DFT results

ScAgO2 (P63/mmc) by hybrid DFT (HSE06) => calculated minimum direct band gap 4.206 eV
CaC2-I (I4/mmm), under uniaxial strain of -1.5% in the [110] direction by DFT (r2SCAN) => calculated minimum direct band gap 2.633 eV
alpha-AlF3 (R-3c), +3% (0001) biaxial strain by PBE0@PBE => calculated minimum direct band gap 10.77 eV [experiment: unstrained AlF3 (R-3c): band gap = 11.0 eV (approximate value)]
rock-salt SrTe (Fm-3m) by hybrid DFT (HSE06) => calculated minimum direct band gap 3.316 eV [experiment: smallest direct gap = 3.6 eV (optical spectroscopy)]
NaTlO2 (R-3m), 3 GPa by DFT (LDA) => calculated minimum direct band gap 0.798 eV
CaO, under uniaxial strain of +1.6% in the [111] direction by GW (G₀W₀@PBE) => calculated minimum direct band gap 6.359 eV [experiment: unstrained CaO (Fm-3m): smallest direct gap = 7.08 eV (assigned to Γ though others put the least direct gap at X, at an unstated temperature)]
SrFBr (P4/nmm), on the lattice of SrFCl by vdW-DF-C09 => calculated minimum direct band gap 5.210 eV
B2NP (P3m1), under biaxial strain of +1.5% in the (0001) plane, other dimensions fixed by GFN1-xTB (tight binding) => calculated minimum direct band gap 0.912 eV